Simulation summary

When Cl3HgTl (space group Pnma) is calculated with optB88-vdW, the volume is 27.8 Å³/atom.
When rock salt CoO (space group Fm-3m) is calculated with HSEsol, the TO phonon at Γ is 367 cm⁻¹. As measured, it has a zone-centre TO phonon of 349 cm⁻¹ (infrared).
We ran HSE06+D3 on Rh2O3 (space group R-3c) and found that its volume is 10.2 Å³/atom.
When CoGe3La (space group I4mm) is calculated with HSE06+D3, the lattice constant a is 4.254 Å and the lattice constant c is 9.641 Å. Measurements on it find a = 4.35, c = 9.868 Å (diffraction).
We ran r2SCANh on Si2ON2 (space group Cmc21) and found that its lattice constant a is 8.868 Å, its lattice constant b is 5.492 Å and its lattice constant c is 4.848 Å. In experiments on it, a = 8.891, b = 5.478, c = 4.83 Å (diffraction, on the paper's own axes).
We ran DFT-PBEsol on rock-salt RbCl (space group Fm-3m) and found that its TO phonon at Γ is 113 cm⁻¹. Measurements on it find a zone-centre TO phonon of 116 cm⁻¹ (infrared reflectivity oscillator fit).
When galenobismutite (Bi2PbS4) is calculated with BEEF-vdW (remark: it relaxed far from the starting structure), the elastic constant C33 is 71.3 GPa, the elastic constant C44 is 25.0 GPa and the elastic constant C66 is 6.2 GPa.
When B12H10O24Zn (space group P2_1/c) (cell and ions relaxed in r2SCAN+rVV10) is calculated with evGW0, the calculated band gap is 9.93 eV.
We ran r2SCAN+D4 on GdRh2Si2 (space group I4/mmm) and found that its volume is 16.3 Å³/atom.
When zircon-type O4VY is calculated with r2SCAN+rVV10, the formation energy is -3.33 eV/atom.
We ran AM05 on LuRh2 Laves phase and found that its formation energy is -0.71 eV/atom.
We ran rev-vdW-DF2 on NiWO4 (space group P2/c) and found that its spin moment of Ni is 1.46 μB. As measured, it has an ordered moment of 2.25 μB (for Ni, by neutron diffraction, on a single crystal).